ZrTi₂N₃ (R32, #155) by MACE-MPA-0 (machine-learned potential) => ΔHf -1.66 eV/atom
Sn₂SSe₃ (P3̄m1, #164) by LDA => ΔHf -0.39 eV/atom
SrScF5 (P-1) by PET-MAD-S 1.6 (machine-learned potential) => ΔHf -4.12 eV/atom
CaLaZn3In (P3m1) by MACE-MPA-0 (machine-learned potential) => ΔHf -0.38 eV/atom
Sr₂IrCoSi₂ (P4̄m2, #115) by AM05 (remark: doubtful: it includes the strain energy of another functional's geometry) => ΔHf -0.61 eV/atom
In₄PAsSb₂ (Cm, #8) by HSE06 => ΔHf -0.24 eV/atom
Y₂Zn₄AlGa₃ (C222, #21) by r²SCAN => ΔHf -0.48 eV/atom
HfCu₃S₄ (P4̄3m, #215) by HSE06 => ΔHf -0.67 eV/atom
Be₂ZnCdSe₄ (Pm, #6) by vdW-DF-cx (remark: doubtful: it includes the strain energy of another functional's geometry) => ΔHf -0.68 eV/atom
Cu₆MgAl (Fm3̄m, #225) by r²SCAN => ΔHf -0.11 eV/atom
CaCuTeF (P4/nmm, #129) by SevenNet-0 (machine-learned potential) => ΔHf -1.86 eV/atom
Zr2AuCu (P4/mmm) by RPA@r2SCAN (remark: doubtful: it includes the strain energy of another functional's geometry) => ΔHf -0.29 eV/atom
Sc₂CSb (P6₃/mmc, #194) by AM05 => ΔHf -0.78 eV/atom
CrP (Cmcm) by PBEsol => ΔHf -0.40 eV/atom [observed: CrP (Pnma): formation enthalpy = -124 kJ/mol (give or take 0.044, at 298 K, by chemical transport)]
IrPdIn (C2/m, #12) by r²SCAN => ΔHf -0.15 eV/atom
Zr₈AgAuIn₂ (C2/m, #12) by HSE06 => ΔHf -0.24 eV/atom
Cd₃S₂Te (Cmc2₁, #36) by PBEsol+D3(BJ) (remark: doubtful: it includes the strain energy of another functional's geometry) => ΔHf -0.50 eV/atom
MoPt (Amm2, #38) by r2SCAN+rVV10 (remark: doubtful: it includes the strain energy of another functional's geometry) => ΔHf -0.28 eV/atom
MgMn₂NAs (Cmcm, #63) by SevenNet-l3i5 (machine-learned potential) => ΔHf -0.39 eV/atom
BaSr₂S₃ (Immm, #71) by HSE06 => ΔHf -2.10 eV/atom
Zr₃TiN₂ (Amm2, #38) by PET-MAD-S 1.6 (machine-learned potential) => ΔHf -1.41 eV/atom
NaScIn2Cl6 (R3) by r2SCAN+SOC => ΔHf -1.80 eV/atom
PbSn₃Se₄ (Cmmm, #65) by MACE-MPA-0 (machine-learned potential) => ΔHf -0.47 eV/atom
BiPTe₂S (P2/m, #10) by LDA (remark: doubtful: it includes the strain energy of another functional's geometry) => ΔHf -0.06 eV/atom